Calculated properties

hybrid DFT (HSE06) gives Li<sub>7</sub>TaO<sub>6</sub> (space group P-1, no. 2) a calculated band-gap energy of 6.20 eV.
hybrid DFT (HSE06) predicts that LaAg<sub>8</sub>Al<sub>7</sub>O<sub>16</sub> (space group R-3m, no. 166) has a calculated band-gap energy of 2.64 eV.
Measurements on Li2CdSiS4 (Pmn21) find a band gap of 3.76 eV. hybrid DFT (HSE06) predicts that Li<sub>2</sub>CdSiS<sub>4</sub> (space group I-42m, no. 121) has a calculated band-gap energy of 2.43 eV.
DFT (r2SCAN) predicts that PbLu6Bi9Te24 (space group R3m) has a calculated band-gap energy of 0.00 eV.
DD-r2SCANH with spin-orbit coupling predicts that ordered Rb<sub>0.25</sub>K<sub>0.75</sub>Cu<sub>3</sub>Se<sub>2</sub> (space group R-3m, no. 166) has a calculated band-gap energy of 2.52 eV.
hybrid DFT (HSE06) predicts that As4S3 (space group P21/m) has a calculated band-gap energy of 2.85 eV.
As measured, TiO2 (P42/mnm) has a band gap of 3.03 eV (rutile, bulk). DFT-PBEsol predicts that rutile titanium dioxide has a calculated band-gap energy of 1.87 eV.
In the lab, PbO (phase not stated) shows a band gap of 2.8 eV. G0W0 with spin-orbit coupling predicts that lead(II) oxide (PbO) (space group Aem2, no. 39) has a calculated band-gap energy of 2.79 eV.
DFT (r2SCAN) gives ordered Ge<sub>0.5</sub>Si<sub>0.5</sub>O<sub>2</sub> (space group P3<sub>1</sub>21, no. 152) a calculated band-gap energy of 5.27 eV.
G0W0 with spin-orbit coupling gives Cs<sub>3</sub>CaH<sub>5</sub> (space group Immm, no. 71) a calculated band-gap energy of 4.88 eV.
r2SCAN+rVV10 gives Ba9H2F16 (space group I4/mmm) a calculated band-gap energy of 3.45 eV.
When NaSnP (P63mc) is measured, the optical gap is 0.95 eV (from a Tauc plot for an indirect gap, at an unstated temperature, by diffuse reflectance). r2SCAN+rVV10 predicts that NaSnP (space group P3m1, no. 156) has a calculated band-gap energy of 0.91 eV.
In the lab, SiC (P63mc) shows a band gap of 3.02 eV (6H, 298 K). hybrid DFT (HSE06) gives 6H-silicon carbide (space group P6<sub>3</sub>mc, no. 186) a calculated band-gap energy of 2.92 eV.
r2SCAN+U+rVV10 predicts that MgMo<sub>3</sub>F<sub>20</sub> (space group P-3, no. 147) has a calculated band-gap energy of 4.10 eV.
hybrid DFT (HSE06) predicts that PtTh<sub>2</sub>N<sub>2</sub> (space group P-3m1, no. 164) has a calculated band-gap energy of 0.97 eV.
hybrid DFT (HSE06) predicts that TlMg<sub>7</sub>RhSn<sub>15</sub>O<sub>40</sub> (space group P1, no. 1) has a calculated band-gap energy of 1.89 eV.
hybrid DFT (HSE06) predicts that KAgV2O6 (space group C2/c) has a calculated band-gap energy of 3.46 eV.
hybrid DFT (HSE06) gives Al<sub>3</sub>RuO<sub>6</sub> (space group R3, no. 146) a calculated band-gap energy of 2.27 eV.
hybrid DFT (HSE06) gives Sn<sub>7</sub>Ge<sub>24</sub>MoTe<sub>32</sub> (space group R3m, no. 160) a calculated band-gap energy of 0.00 eV.
hybrid DFT (HSE06) predicts that RbGaPo2 (space group C2/c) has a calculated band-gap energy of 1.18 eV.
hybrid DFT (HSE06) gives MgSnAs<sub>2</sub> (space group P-4m2, no. 115) a calculated band-gap energy of 0.64 eV.
optB86b-vdW gives CsTiTa<sub>4</sub>Ru<sub>4</sub>Rh<sub>2</sub>Sb<sub>6</sub> (space group P-3m1, no. 164) a calculated band-gap energy of 0.00 eV.
hybrid DFT (HSE06) predicts that CH3NH3TlGe2Cl5F (space group P1) has a calculated band-gap energy of 3.74 eV.
hybrid DFT (HSE06) gives Rb2NaPO4 (space group P213) a calculated band-gap energy of 5.74 eV.
hybrid DFT (HSE06) gives SiPCl (space group R3m, no. 160) a calculated band-gap energy of 3.10 eV.
hybrid DFT (HSE06) predicts that ordered SiSe<sub>1.5</sub>S<sub>0.5</sub> (space group I2<sub>1</sub>2<sub>1</sub>2<sub>1</sub>, no. 24) has a calculated band-gap energy of 2.29 eV.
hybrid DFT (HSE06) predicts that Ca<sub>2</sub>AgGaTe<sub>4</sub> (space group I-42m, no. 121) has a calculated band-gap energy of 2.15 eV.
HSE06 with spin-orbit coupling predicts that SiBCP (space group P3m1, no. 156) has a calculated band-gap energy of 1.46 eV.
r2SCAN+rVV10 gives Nb<sub>5</sub>V<sub>7</sub>O<sub>30</sub> (space group P2, no. 3) a calculated band-gap energy of 2.02 eV.
DFT (r2SCAN) gives WFe39Co2Si12As4 (space group Cmm2) a calculated band-gap energy of 0.00 eV.
DFT (r2SCAN) gives W<sub>3</sub>Al<sub>2</sub>Si<sub>4</sub> (space group C2, no. 5) a calculated band-gap energy of 0.00 eV.
DFT (r2SCAN) gives DyCo2B2 (space group I4/mmm, #139) (remark: 4f levels left out) a calculated band-gap energy of 0.00 eV.